We ran PET-OMat-S (machine-learned potential) on Ca2ZnSn (space group Fm-3m) and found that its formation energy is -0.5 eV per atom.
When PbSnO3 (space group R3c) is calculated with DSH, the calculated band-gap energy is 3.3 eV. Experiment gives PbSnO3 (Fd-3m) a band gap of 2.8 eV (powder, UV-vis diffuse reflectance).
When Bi2AlSbTe6 (space group Pm) is calculated with r2SCAN+rVV10, the avg. NN distance at the Al site (6 neighbors) is 2.874 Å.
When C16H8N2 (space group P-1) is calculated with r2SCAN+D3(BJ), the b-axis lattice constant is 8.287 Å, the c-axis lattice parameter is 9.009 Å, the density ρ is 1.444 g/cc and the mean nearest-neighbour distance is 1.169 Å. Experimentally, it has a = 3.798, b = 8.391, c = 9.099 Å (103 K, X-ray diffraction, on the paper's own axes).
We ran MACE-MPA-0 (machine-learned potential) on Cd3MgS2Se2 (space group Cmmm) (under uniaxial strain of +1% in the [010] direction) and found that its mean atomic volume is 22 A^3/atom.
When MnNi7 (space group Im-3m) is calculated with PET-OMat-S (machine-learned potential), the lowest zone-center optical phonon frequency (negative if imaginary) is -85.64 1/cm.
We ran vdW-DF-C09 on Ba2Sr2SiGe (space group P-4m2) and found that its formation energy is -0.5 eV per atom.
When AgAuAl2O4 (space group P-6m2) is calculated with N12, the mean atomic volume is 11 A^3/atom.